With DFT-r2SCAN, we obtain for hexagonal BaZnCu (P-6m2) (on the lattice of BaAuCu) a ρab (phonon-limited, 300 K) of 22.75 μΩ·cm, a ρc (phonon-limited, 300 K) of 34.16 μΩ·cm, a dimensionless electron–phonon coupling λel-ph of 0.514 and a mean free path le of conduction electrons at room temperature of 5.869 nm.
With DFT-PBEsol, we obtain for trigonal MgZn3Se3Te (P3m1) (-1% biaxial strain in the (11-20) plane) (remark: without LO-TO splitting) an ω_max(Γ) of 307 cm-1.
With DFT-r2SCAN, we obtain for perovskite BiInO3 (Pna21) (-1.2% biaxial strain in the (001) plane) a static dielectric constant κ of 37.8. Experimentally, BiInO3 (Pnma) has a static permittivity of 45 (film, impedance analyser).
Calculations on rhombohedral In5Al2Sb7 (R3m) with DFT-PBEsol yield a single-crystal elastic constant C44 of 20.01 GPa, an isotropic Poisson ratio (VRH) of 0.286, an empirically predicted hardness HV of 3.393 GPa, an aggregate compressional wave velocity VP of 3.756 km/s, a polycrystalline shear wave velocity of 2.055 km/s and a Debye temperature from elastic constants of 212.7 K.
With DFT-HSE06, we obtain for rhombohedral Na2ScO6Cl (R-3) a theoretical energy gap of 3.11 eV.
Calculations on monoclinic Hf2TiSnS4Se4 (C2/m) with r2SCAN+D3(BJ) yield a theoretical density of 5.788 g/cc, a mean nearest-neighbor separation of 2.568 angstrom, a cell parameter a of 24.77 angstrom, a b lattice parameter of 3.635 angstrom, a c lattice constant of 6.375 angstrom and a lattice parameter β (conventional cell) of 104.7 °.
With DFT-r2SCAN, we obtain for tetragonal Pb2CaSbBr2Cl (P4/mmm) a cell parameter a of 6.177 angstrom, a c lattice constant of 6.292 angstrom, a theoretical density of 5.336 g/cc and a mean nearest-neighbor separation of 3.089 angstrom.
Calculations on tetragonal Cu2CdSnTe4 (I-42m) (+2.25% uniaxial strain along [100]) with r2SCAN+rVV10 (remark: doubtful: the gap is so narrow that the bands may be crossed or inverted) yield a theoretical Eg^dir of 0.135 eV.
With TM, we obtain for monoclinic In2AlGaP2Sb2 (Pm) (remark: doubtful: the gap is so narrow that the bands may be inverted) an electron effective mass of 0.07 m0.
With DFT-r2SCAN, we obtain for monoclinic PtNiTe4 (P2/m) a density of states within about 0.4 eV of the Fermi energy of 0.455 states/eV per atom.
Calculations on HfW2N (P4/nmm) with DFT-r2SCAN yield a theoretical density of 16.74 g/cc, a mean nearest-neighbor separation of 2.336 angstrom, a cell parameter a of 3.182 angstrom, a c lattice constant of 10.97 angstrom and a mean first-shell distance at the W site of 2.721 angstrom.
Calculations on TiTe2S (P21/m) with rVV10 yield a heat of formation of -0.66 eV/atom.
Calculations on orthorhombic FrCuO2 (Cmcm) with PBEsol+U yield a volume of 22.3 Å3/atom.
Calculations on orthorhombic TaW3Rh2 (Cmmm) with DFT-PBEsol yield a theoretical energy gap of 0.00 eV.
With DFT-HSE06, we obtain for L12 Au3Cu (+1% biaxial strain in the (110) plane) a lowest zone-center optical phonon frequency (negative if imaginary) of 80.30 cm-1.
Calculations on ScMn2Si2 (I4/mmm) (on the lattice of ErMn2Si2) with DFT-r2SCAN (remark: doubtful) yield a lowest zone-center optical phonon frequency (negative if imaginary) of 170.6 cm-1.